* bilayer 3R-WS2 with stacking sequence AbA-BcB from bottom to top, vertical pressure P_z = 8 GPa, site labels in bottom-up order, uppercase anions: rev-vdW-DF2 with spin-orbit coupling (remark: not checked against measurements) calculated bandgap 0.85 eV
* wurtzite AlN with a La cation site fraction of 8.33% and every dopant column along c fully occupied, free of stress, Al44La4N48 per cell, easiest unconstrained route found for 180° polarization switching in 48 formula units: HSE06 on r2SCAN+rVV10 geometries calculated bandgap (at the transition state) 4.08 eV
* polar orthorhombic (Pca2_1) ZrO2, La on 6.25% of cation sites, Ge on 3.12% of cation sites, compensating O vacancies on 1.56% of O sites, no applied stress, one quasirandom Zr29La2GeO63 supercell, single-domain homogeneous reversal by way of the T phase (P4_2/nmc): HSE06 on r2SCAN+rVV10 geometries calculated bandgap (at the transition state) 5.26 eV
* polar orthorhombic (Pca21) ZrO2 with B on 12.5% of the cation sites and compensating vacancies on 3.12% of the O sites, stress-free, one quasi-random Zr28B4O62 cell: r2SCAN+rVV10 (remark: not checked against measurements; the polar phase is strongly distorted) calculated bandgap (counting any defect levels) 4.12 eV
* P21/c monoclinic phase of Hf0.5Zr0.5O2 with Ge dopants occupying 6.25% of cation sites, film constrained in plane to the (001) net of the polar phase, biaxially strained by 0%, own lowest-energy orientation, alloy modeled by one Hf15Zr15Ge2O64 SQS: r2SCAN+rVV10 (remark: not checked against measurements) calculated bandgap (counting any defect levels) 3.98 eV
* AlN (wurtzite), Be content 8.33% and Ti content 8.33% of cation sites, stress-free, Al40Be4Ti4N48 SQS supercell, one configuration: HSE06 (remark: this method missed its lab check) calculated bandgap (counting any defect levels) 3.38 eV
* (21-30) 180° domain wall in wurtzite InN, kinked IDB*, kink spacing 2½ cells, migrating by kink motion: HSE06 on r2SCAN+rVV10 geometries (remark: not checked against measurements; small changes of the gap are unreliable) calculated bandgap (of a single domain, on the supercell's k-mesh) 0.72 eV, calculated bandgap (with the walls, on the supercell's k-mesh) 0.75 eV, valence band maximum referenced to the monodomain VBM 0.00 eV, conduction band edge energy referenced to the single-domain conduction band edge 0.03 eV
* Al-doped polar orthorhombic ZrO2 (Pca2₁) with Al on 6.25% of cation sites and charge-compensating vacancies on 1.56% of O sites, film constrained in plane to the (001) net of the polar phase, biaxially strained by -3%, own lowest-energy orientation, alloy modeled by one Zr30Al2O63 SQS: r²SCAN (remark: not checked against measurements) calculated bandgap (counting any defect levels) 4.06 eV
* monoclinic (P21/c) ZrO2 with Y on 3.12% of the cation sites, Ga on 3.12% of the cation sites and compensating vacancies on 1.56% of the O sites, stress-free, one quasi-random Zr30YGaO63 cell: HSE06 on r2SCAN+rVV10 geometries (remark: not checked against measurements) calculated bandgap (counting any defect levels) 5.25 eV
* zinc blende Al0.75Sc0.25N with Ga on 16.7% of the cation sites, stress-free, one quasi-random Al28Sc12Ga8N48 cell: PBEsol (remark: the same calculation in HSE06 missed its lab check) calculated bandgap (counting any defect levels) 2.94 eV
* GaN:Sc (41.7 cat%), layered hexagonal structure with the layers fixed flat, wz (0001) in-plane lattice, ε_∥ = +2%, 1 SQS, Ga28Sc20N48: HSE06 on r2SCAN+rVV10 geometries (remark: this method missed its lab check) calculated bandgap (counting any defect levels) 2.90 eV
* (11-20) 180° domain wall in wurtzite BN, armchair inversion domain wall, biaxial strain of +2% normal to the polar axis: r2SCAN+rVV10 (remark: not checked against measurements; small changes of the gap are unreliable) calculated bandgap (of a single domain, on the supercell's k-mesh) 5.80 eV, calculated bandgap (with the walls, on the supercell's k-mesh) 5.77 eV, valence band maximum referenced to the monodomain VBM -0.03 eV, conduction band edge energy referenced to the single-domain conduction band edge -0.06 eV
* wurtzite Al0.67Sc0.33N with 8.33% Y on the cation sublattice, (0001) film, ε_xx = ε_yy = -3%, single SQS cell (Al28Sc16Y4N48), lowest unconstrained switching pathway found, 48 f.u. switched: HSE06 on r2SCAN+rVV10 geometries calculated bandgap (at the transition state) 4.20 eV
* perovskite SrTiO3 with 3 Ba for Sr in 4 formula units, lowest arrangement found, (110) film at -2% biaxial strain, space group Pmm2: HSE06 on r2SCAN+rVV10 geometries (remark: not checked against measurements; for one orientation of the dopants) calculated bandgap 3.51 eV
* polar orthorhombic (Pca21) Hf0.5Zr0.5O2 with La on 12.5% of the cation sites, Ge on 6.25% of the cation sites and compensating vacancies on 3.12% of the O sites, stress-free, one quasi-random Hf13Zr13La4Ge2O62 cell, lowest unconstrained path found for polarization reversal in 32 formula units: HSE06 on r2SCAN+rVV10 geometries calculated bandgap (at the transition state) 5.07 eV
* O-deficient, Mn-doped monoclinic HfO2 (P21/c), 6.25% of cation sites holding Mn and 3.12% of O sites empty for charge neutrality, stress-free, Hf30Mn2O62 SQS supercell, one configuration: HSE06 on r2SCAN+rVV10 geometries (remark: not checked against measurements) calculated bandgap (counting any defect levels) 3.39 eV
* sub-stoichiometric tetragonal HfO2 (P42/nmc) with 3.12% uncompensated vacancies on O sites, epitaxially constrained to the polar phase's -2% biaxially strained (111) plane, in its own most stable orientation, Hf32O62 cell: r2SCAN+rVV10 (remark: not checked against measurements; the tetragonal cell is distorted, and is tetragonal only on average) calculated bandgap (counting any defect levels) 1.49 eV
* Sc-doped polar orthorhombic Hf0.5Zr0.5O2 (Pca2₁) with Sc on 6.25% of cation sites and charge-compensating vacancies on 1.56% of O sites, Hf15Zr15Sc2O63 SQS (one configuration), (001) film strained biaxially by 0%, collective polarization reversal with role reversal of polar and spacer layers: HSE06 on r2SCAN+rVV10 geometries calculated bandgap (at the transition state) 5.44 eV
* wurtzite ZnO with Be on 8.33% of the cation sites, stress-free, one quasi-random Zn44Be4O48 cell: HSE06 (remark: this method missed its lab check) calculated bandgap (counting any defect levels) 2.78 eV
* O-deficient, Sr-doped monoclinic HfO2 (P21/c), 6.25% of cation sites holding Sr and 3.12% of O sites empty for charge neutrality, film constrained in plane to the (001) net of the polar phase, biaxially strained by +2%, own lowest-energy orientation, alloy modeled by one Hf30Sr2O62 SQS: HSE06 on r2SCAN+rVV10 geometries (remark: not checked against measurements) calculated bandgap (counting any defect levels) 5.05 eV
* tetragonal (P42/nmc) Hf0.5Zr0.5O2 with Ca on 3.12% of the cation sites and compensating vacancies on 1.56% of the O sites, clamped to the polar phase's (111) plane at 0% biaxial strain, in its own lowest orientation, one quasi-random Zr16Hf15CaO63 cell: HSE06 on r2SCAN+rVV10 geometries (remark: not checked against measurements) calculated bandgap (counting any defect levels) 5.63 eV
* Sn:HfO2 in the non-polar Pbcn phase, 3.12% Sn on cation sites, stress-free, Hf31SnO64 SQS supercell, one configuration: HSE06 on r2SCAN+rVV10 geometries (remark: not checked against measurements) calculated bandgap (counting any defect levels) 6.11 eV
* Sr5Ti4O13 (Ccce): HSE06 on r2SCAN+rVV10 geometries calculated bandgap 3.38 eV; vs lab value: Sr5Ti4O13 (I4/mmm): band gap = 3.37 eV (film, 48.4 nm, in the basal plane, ellipsometry and reflectivity)
* P42/nmc tetragonal ZrO2, Mg on 3.12% of cation sites, compensating O vacancies on 1.56% of O sites, film constrained in plane to the (001) net of the polar phase, biaxially strained by -3%, own lowest-energy orientation, alloy modeled by one Zr31MgO63 SQS: HSE06 on r2SCAN+rVV10 geometries (remark: not checked against measurements) calculated bandgap (counting any defect levels) 5.55 eV
* ZnO:Mg (50 cat%), layered hexagonal structure with the layers fixed flat, stress-free, Zn24Mg24O48 SQS supercell, one configuration: HSE06 on r2SCAN+rVV10 geometries (remark: this method missed its lab check) calculated bandgap (counting any defect levels) 3.46 eV
* double-layer α-In2Se3 with an AcBbA lower layer (4-fold side up) and a BcCaB upper layer (4-fold side down), sites labeled bottom to top, uppercase for anions and lowercase for cations: optB86b-vdW (remark: not checked against measurements; a layer's own planes slip at some shifts, so it may keep its form only by symmetry) calculated bandgap 0.49 eV
* wurtzite Al0.67Sc0.33N with As on 4.17% of the anion sites, stress-free, one quasi-random Al32Sc16N46As2 cell: HSE06 (remark: this method missed its lab check) calculated bandgap (counting any defect levels) 3.19 eV
* wurtzite AlN with 20.8% Sc on the cation sublattice, stress-free, Al38Sc10N48 SQS supercell, one configuration: HSE06 on r2SCAN+rVV10 geometries (remark: this method missed its lab check) calculated bandgap (counting any defect levels) 5.03 eV
* ZB Al0.67Sc0.33N containing 50% gallium (cation basis), stress-free, Ga24Sc16Al8N48 SQS supercell, one configuration: HSE06 on r2SCAN+rVV10 geometries (remark: this method missed its lab check) calculated bandgap (counting any defect levels) 4.07 eV
* brookite TiO2 with 2 Ge for Ti in 8 formula units, one quasi-random cell, stress-free, space group Pc: HSE06 on r2SCAN+rVV10 geometries (remark: not checked against measurements; the brookite cell's phonons weren't tested) calculated bandgap 4.02 eV
* InSe/α-In2Se3 heterostructure (monolayer on polar monolayer), (1×1)/(1×1) cell, lattice mismatch taken up by the polar layer, its dipole and fourfold-coordinated side facing InSe: HSE06 on r2SCAN+rVV10 geometries (remark: not checked against measurements) calculated bandgap 1.25 eV
* α-PbO2-type TiO2 with 1 Al and 1 V both substituting for Ti per 16 formula units, energetically preferred among sampled configurations, mechanically free, C2 structure: HSE06 on r2SCAN+rVV10 geometries (remark: not checked against measurements; the α-PbO2-type cell's phonons weren't tested) calculated bandgap 3.61 eV